First-principles data

triclinic C13H14N2 (space group P-1, No. 2) by r²SCAN+rVV10 -> atomic volume 9.0 A^3/atom
monoclinic NaH2PO4 (space group P21/c, No. 14) by r2SCAN -> atomic volume 10.4 A^3/atom [observed: volume 10.36 Å³/atom (30 K, diffraction)]